Computed values

tetragonal Cd₄SeTe₃ (space group No. 123) by r²SCAN → formation energy from the elements -0.44 eV/atom
hexagonal BAl₂N₃ (space group No. 186) by AM05 → effective mass of electrons 0.50 m₀
monoclinic In₂GaAlN₄ (space group No. 4), +1.5% shear strain between [100] and [010] by GGA-PBEsol → E_strain 0.621 meV/atom, shear stress τ 1.018 GPa
tetragonal Al₂PAs (space group No. 115) by r²SCAN → volume per atom 21.7 Å³/atom
Sn2Ge3Si7 (space group Cm) by LDA → density of states within about 0.4 eV of the Fermi energy 0.154 states/eV per atom
trigonal GeC (germanium carbide) (space group No. 156) by GLLB-SC → calculated E_gap 2.97 eV
cubic perovskite CaHfO3 (space group Pm-3m) by rSCAN (remark: doubtful) → reciprocal of the direction-averaged inverse hole effective mass 1.283 m₀
tetragonal HfTiO₄ (hafnium titanate) (space group No. 115), at 6 GPa by GLLB-SC (remark: doubtful) → reciprocal of the direction-averaged inverse hole effective mass 1.426 m₀
monoclinic In₅Sn (space group No. 12), -0.75% biaxial strain in the (010) plane by GGA-PBEsol → cell parameter a 16.58 Å, b-axis lattice constant 3.456 Å, c 5.541 Å, density 7.483 g/cm³, mean nearest-neighbour distance 3.253 Å, d_min(In–first shell) 3.247 Å
hexagonal YAsSe₂Te₂ (space group No. 187) by PBE+D3(BJ) → density 5.928 g/cm³, mean nearest-neighbour distance 2.870 Å, cell parameter a 4.025 Å, c 11.52 Å, mean Y-site bond distance (CN = 6) 2.841 Å
spinel Sc₂MnSe₄ by GGA-PBEsol → maximum site-projected spin moment 4.050 Bohr magnetons; vs expt.: ordered moment = 3.57 μB (for Mn, 1.25 K, neutron powder diffraction)
orthorhombic WO₃ (tungsten trioxide) (space group No. 63) by r²SCAN → cell parameter a 5.468 Å, b-axis lattice constant 5.495 Å, c 7.480 Å, density 6.851 g/cm³, mean nearest-neighbour distance 1.811 Å; vs expt.: WO3 (P21/c): density = 7.16 g/cm³